3C-gallium phosphide, structure relaxed at the r²SCAN level / r²SCAN's gap plus its shift to 300 K, by r²SCAN's harmonic phonons, and in part a learned potential's expansion of a structure that it relaxed and DFT didn't / calculated VBM–CBM gap: 1.72 eV [experimental value: band gap = 2.3 eV (p-type)]
Dy4GaSbS9 [Aea2] / r²SCAN0 (remark: 4f levels left out) / calculated VBM–CBM gap: 4.09 eV [experimental value: band gap = 2.58 eV (orthorhombic)]
Cd2SiO4 [Fddd] / BEEF-vdW / calculated VBM–CBM gap: 1.59 eV
Cs2Cd3Te4 [Ibam] / HSE06 / calculated VBM–CBM gap: 2.46 eV [experimental value: band gap = 2.45 eV (direct)]
Nd$_2$Te$_3$ (neodymium(III) telluride) [Pnma], cell and ions relaxed in r2SCAN+rVV10 / DD-r²SCANH (remark: 4f levels left out) / calculated VBM–CBM gap: 0.49 eV [experimental value: Nd2Te3 (phase not stated): band gap = 0.8 eV]
kamiokite (Mo$_3$Fe$_2$O$_8$), r2SCAN+U relaxed structure / CAM-B3LYP / calculated VBM–CBM gap: 5.29 eV [experimental value: band gap = 1.0 eV (polar hexagonal A2Mo3O8 (kamiokite type), single crystal, optical transmittance)]
CsTmCdTe$_3$ (cesium thulium cadmium telluride) [Cmcm], cell and ions relaxed in r2SCAN+rVV10 / HSE06 (remark: 4f levels left out) / calculated VBM–CBM gap: 2.20 eV [experimental value: band gap = 2.01 eV (orthorhombic)]
marcasite-type osmium diphosphide / B3LYP / calculated VBM–CBM gap: 1.74 eV [experimental value: band gap = 1.13 eV (powder, 298 K, diffuse reflectance)]